DFT results

Task: estimate the HSEsol result for ScGa3N4 (P-6m2).
Answer: calculated energy band gap 2.0 eV

Q: What does PBE give for MoRu3 (No. 156) (uniaxial ε_[0001] = +3%, ε_⊥ = 0)?
A: The calculated energy band gap is 0.0 eV.

Q: What does BLYP give for NbAs2 (No. 12) (starting from the C2 structure)?
A: The calculated energy band gap is 0.0 eV.
Experimentally, it has a band gap of 0 eV (a metal, no gap).

Q: What does HSE06 give for ordered InSe0.5S0.5 (No. 164) ((0001) biaxial strain, ε = -1.5%)?
A: The calculated energy band gap is 1.5 eV.

Task: estimate the PBEsol result for Co3Ni5Si3Ge (No. 6) (sheared by +2.25% between the [001] and [100] axes).
Answer: calculated energy band gap 0.0 eV

Task: estimate the HSE06@PBE result for CsGeI2Br (No. 5).
Answer: calculated energy band gap 2.1 eV

Task: estimate the r2SCAN result for ordered GaSe0.5S0.5 (No. 187) ((0001) biaxial strain, ε = -0.5%).
Answer: calculated energy band gap 1.6 eV

Task: estimate the HSE06@PBE result for InAsOF5 (No. 12).
Answer: calculated energy band gap 2.2 eV

Task: estimate the HSE06@PBE result for an atomically thin sheet of ordered Hg0.5Zn0.5Cl2 (lattice fixed to that of HgZnBr4).
Answer: calculated energy band gap 3.9 eV

Q: What does PBEsol give for CoH (Fm-3m)?
A: The calculated energy band gap is 0.0 eV.

Task: estimate the LAK result for NbAs (No. 194).
Answer: calculated energy band gap 0.0 eV
As measured, NbAs (I41md) has a band gap of 0 eV (a metal, no gap).

Task: estimate the r²SCAN+rVV10 result for L11 NiCu (No. 166) (at 4.5 GPa).
Answer: calculated energy band gap 0.0 eV

Q: What does HSE06 give for MnNBr (P-6m2) (remark: not the ground state)?
A: The calculated energy band gap is 1.9 eV.

Q: What does PW91 give for W2MoSi6 (No. 21) ([100] axis strained uniaxially by -1.5%)?
A: The calculated energy band gap is 0.0 eV.

Q: What does LDA give for ordered Hf0.5Zr0.5Se2 (No. 59) (remark: doubtful: the gap is so narrow that the bands may be crossed or inverted)?
A: The calculated energy band gap is 0.1 eV.

Task: estimate the WC result for CaZn3Te4 (No. 38).
Answer: calculated energy band gap 1.0 eV

Task: estimate the B3PW91 result for ordered Si0.5Ge0.5 (No. 44) ((001) biaxial strain, ε = -1%).
Answer: calculated energy band gap 1.1 eV
Experiment gives Si0.5Ge0.5 (alloy, amorphous) an optical gap of 1.43 eV (film, hydrogenated a-Si,Ge:H, about 50 at.% Ge, magnetron sputtered, Tauc plot).

Q: What does LDA give for RbF (No. 225) (lattice fixed to that of KF)?
A: The calculated energy band gap is 6.4 eV.
As measured, unstrained RbF (phase not stated) has a band gap of 10.3 eV (single crystal, direct).

Task: estimate the revPBE result for delta-WN ((0001) biaxial strain, ε = -0.8%).
Answer: calculated energy band gap 0.0 eV

Q: What does PBE give for TaNb5P6 (No. 44) ((010) biaxial strain, ε = +2.4%)?
A: The calculated energy band gap is 0.0 eV.

Q: What does r2SCAN give for ordered Mg0.4Zn0.6O (No. 44) ((010) biaxial strain, ε = -1.5%)?
A: The calculated energy band gap is 1.9 eV.
Measurements on Mg0.4Zn0.6O (alloy, wurtzite, P63mc) find an optical gap of 4.35 eV (film, 298 K, approximate, excitonic absorption edge, barrier layers, optical transmittance).

Q: What does GW (G0W0@PBE) give for LiNbO2 (P63/mmc) (+0.5% biaxial strain in the (0001) plane)?
A: The calculated energy band gap is 2.3 eV.

Q: What does PBEsol give for ordered Al0.5Ga0.5As (No. 115) ((001) biaxial strain, ε = -0.8%)?
A: The calculated energy band gap is 1.1 eV.

Task: estimate the PBE0+D3(BJ) result for Zn6S2Se3Te (No. 156).
Answer: calculated energy band gap 2.1 eV